## vanadium tantalum carbide VTa₅C₆ (space group P3̄m1, trigonal), at the lattice parameters of ZrTa₅C₆
DFT-r2SCAN results
DOS near E_F (about ±0.4 eV): 0.371 states/eV per atom

## C₂NbSi (space group P3m1, trigonal), P3m1 configuration, 12% heteroatomic pairs
optB88-vdW results
DOS near E_F (about ±0.4 eV): 0.243 states/eV per atom

## niobium zirconium oxide Nb₃ZrO₈ (space group Cmmm, orthorhombic), biaxially strained by +2.4% in the (010) plane
DFT-r2SCAN results
remark: doubtful: the average over energy may be far from the value at the Fermi level itself, and can even change the other way
DOS near E_F (about ±0.4 eV): 0.831 states/eV per atom

## ordered W₀.₅Mo₀.₅N (space group R3, rhombohedral), biaxially strained by +1.2% in the (112̄0) plane
DFT-PBEsol results
DOS near E_F (about ±0.4 eV): 0.466 states/eV per atom
E_strain: 6.818 meV/atom
half-trace of the in-plane stress tensor (compression negative): 9.082 GPa

## Ga3Al3N3As2P (space group P31m), -3.6% biaxial strain in the (0001) plane, other dimensions held
DFT-r2SCAN results
DOS near E_F (about ±0.4 eV): 0.094 states/eV per atom
E_strain: 33.91 meV/atom
half-trace of the in-plane stress tensor (compression negative): -9.990 GPa

## hafnium silicide HfSi (space group Cmcm, orthorhombic)
revTPSS results
DOS near E_F (about ±0.4 eV): 0.370 states/eV per atom

## intermetallic MnFePtNi (space group Pmmm, orthorhombic), [100]–[010] shear strain: +4.5%
DFT-PBE results
DOS near E_F (about ±0.4 eV): 0.883 states/eV per atom
maximum local spin moment: 3.094 μ_B

## NbFe6Ge6 (space group P6/mmm), spins alternating (0001) planes
revPBE results
DOS near E_F (about ±0.4 eV): 0.688 states/eV per atom
maximum local spin moment: 2.147 μ_B
energy difference E − E(FM start): -43.40 meV per Fe atom
experiment: NbFe6Ge6 (P6/mmm): ordered moment = 2.05 μB (for Fe, 2 K, powder neutron diffraction)

## CN₅Ti₆ (space group P2/m, monoclinic), uniaxial strain ∥ [010]: -3%
DFT (LDA) results
DOS near E_F (about ±0.4 eV): 0.381 states/eV per atom

## hafnium niobium aluminum carbide Hf₃Nb₃Al₆C₁₀ (space group P3m1, trigonal), under 10 GPa
vdW-DF2 results
DOS near E_F (about ±0.4 eV): 0.210 states/eV per atom

## niobium molybdenum sulfide NbMo₃S₈ (space group P6̄m2, hexagonal)
DFT-r2SCAN results
DOS near E_F (about ±0.4 eV): 0.183 states/eV per atom

## lithium vanadium oxide Li₈VO₆ (space group R3̄, rhombohedral), +2.25% biaxial strain in (0001), no Poisson relaxation
PW91 results
remark: doubtful: the average over energy may be far from the value at the Fermi level itself, and can even change the other way
DOS near E_F (about ±0.4 eV): 0.242 states/eV per atom

## VCo2NiSi2 (space group Pmn21)
DFT-PBEsol results
DOS near E_F (about ±0.4 eV): 0.991 states/eV per atom

## ordered PtGe₀.₁₂₅Si₀.₈₇₅ (space group Pm, monoclinic), [100]–[001] shear strain: +4.5%
DFT-PBEsol results
DOS near E_F (about ±0.4 eV): 0.259 states/eV per atom
E_strain: 9.618 meV/atom
stress in shear: 4.528 GPa

## iron bismuth phosphide Fe₄BiP (space group P4mm, tetragonal)
revPBE results
DOS near E_F (about ±0.4 eV): 0.912 states/eV per atom
maximum local spin moment: 2.704 μ_B

## intermetallic ScTi₄TaGa₈ (space group C2/m, monoclinic), uniaxial strain ∥ [001]: -3%
DFT (LDA) results
DOS near E_F (about ±0.4 eV): 0.672 states/eV per atom